First-principles data

HSE06@PBE gives Ba2TeO5 in C2/c a calculated lowest direct bandgap of 4.142 eV.
GW (G0W0 from PBE) gives InAl3O6 in R3, No. 146 (at the lattice parameters of GaAl3O6) a calculated lowest direct bandgap of 6.499 eV.
HSE06 gives Pb3S2Se in P-3m1, No. 164 (under biaxial strain of +1.6% in the (0001) plane, other dimensions fixed) a calculated lowest direct bandgap of 0.600 eV.
GW (G0W0 from PBE) predicts that anatase TiO2 ((001) plane strained biaxially by +3%) has a calculated lowest direct bandgap of 3.765 eV. In experiments on unstrained TiO2 (anatase, I41/amd), the smallest direct gap is 3.5 eV.
r²SCAN predicts that calcite (CaCO3) has a calculated lowest direct bandgap of 5.830 eV.
PBEsol gives a 2D form of BiInSe3 (biaxial strain ε∥ = -0.8%) a calculated lowest direct bandgap of 1.435 eV.
HSE06@PBE gives HgAs2O6 in P-31m a calculated lowest direct bandgap of 3.257 eV.
GW (G0W0 from PBE) gives zinc blende ZnTe a calculated lowest direct bandgap of 1.918 eV. In experiments on it, the band gap is 2.25 eV (zinc blende).
SCAN gives a 2D form of BiGaSe2Te (at the lattice parameters of BiSbSe2Te) a calculated lowest direct bandgap of 0.719 eV.
HSE06@PBE gives Mo2S3Se in Pmm2, No. 25 ((010) plane strained biaxially by +1.2%) a calculated lowest direct bandgap of 1.658 eV.
PBE predicts that a sheet of Hf3Se5Te (+1.6% uniaxial strain along a shortest lattice vector) has a calculated lowest direct bandgap of 1.188 eV.
PBE+D3(BJ) gives rock salt RbBr a calculated lowest direct bandgap of 4.249 eV. In experiments on it, the band gap is 7.4 eV (rocksalt).
GW (G0W0 from PBE) predicts that GaAlN2 in Pmn21 has a calculated lowest direct bandgap of 4.362 eV.
TPSS predicts that HfSiO4 in Cmmm, No. 65 (under an applied pressure of 4.5 GPa) has a calculated lowest direct bandgap of 2.141 eV.
GW (G0W0 from PBE) predicts that YNbO4 in Cmmm, No. 65 has a calculated lowest direct bandgap of 3.745 eV. In experiments on YNbO4 (monoclinic fergusonite, C2/c), the band gap is 4.56 eV (powder, 300 K, diffuse reflectance).
HSE06 gives Ge3HfSn2O9 in P4mm, No. 99 (at the lattice parameters of Ge3HfTi2O9) a calculated lowest direct bandgap of 3.906 eV.